Simulation summary

1. triclinic In₃AlP₂AsSb (P1), [010] axis strained uniaxially by +1%: GGA-PBEsol average volume per atom 26.8 Å³/atom
2. wolframite TaInO₄ (P2/c), [010] axis strained uniaxially by +0.5%: r²SCAN average volume per atom 12.1 Å³/atom [expt.: unstrained TaInO4 (P2/c): volume 11.98 Å³/atom (diffraction)]
3. tetragonal CuSrPF (P4/nmm): MS-PBEl average volume per atom 17.5 Å³/atom
4. TiS2 (P42/mnm): r²SCAN+rVV10 average volume per atom 19.5 Å³/atom [expt.: TiS2 (C2/m): volume 39.12 Å³/atom (diffraction)]
5. monoclinic Sr₄BaN₂Te₂ (C2/m): MACE-MPA-0 (machine-learned potential) average volume per atom 32.9 Å³/atom
6. triclinic W₁₀NbTa (P1̄): SevenNet-0 (machine-learned potential) average volume per atom 16.4 Å³/atom
7. tetragonal CdPd₂Pt (P4/mmm): r²SCAN-L average volume per atom 16.3 Å³/atom
8. orthorhombic Ni₂ZrHf (Amm2): GGA-PBEsol average volume per atom 15.9 Å³/atom
9. trigonal AlGa₂InSb₄ (P3m1): r²SCAN average volume per atom 30.5 Å³/atom
10. Ba3Mg3SbAs2H3 (R3): PBEsol+D3(BJ) (remark: doubtful: it relaxed to a cell whose proportions differ from the given one's by over 8%) average volume per atom 21.1 Å³/atom
11. tetragonal Ba₂SiO₄ (I4/mmm): CHGNet 0.3.0 (machine-learned potential) average volume per atom 14.6 Å³/atom [expt.: Ba2SiO4 (Pnma): volume 15.84 Å³/atom (diffraction)]
12. tetragonal Ac₄Se₃SBr₄ (I4̄2m): PET-OMat-S (machine-learned potential) average volume per atom 34.1 Å³/atom
13. cubic Cu (Fm3̄m), [001] axis strained uniaxially by +2%: GGA-PBEsol average volume per atom 11.3 Å³/atom [expt.: unstrained Cu (Fm-3m): volume 11.83 Å³/atom (diffraction)]
14. trigonal Ti₂HfTe₆ (P3̄1m): r²SCAN+rVV10 average volume per atom 28.5 Å³/atom
15. NbRu2Al (Fm-3m): MS0 average volume per atom 14.5 Å³/atom [expt.: volume 14.43 Å³/atom (diffraction)]
16. cubic InCuC₄N₄ (P4̄3m): TPSS average volume per atom 22.8 Å³/atom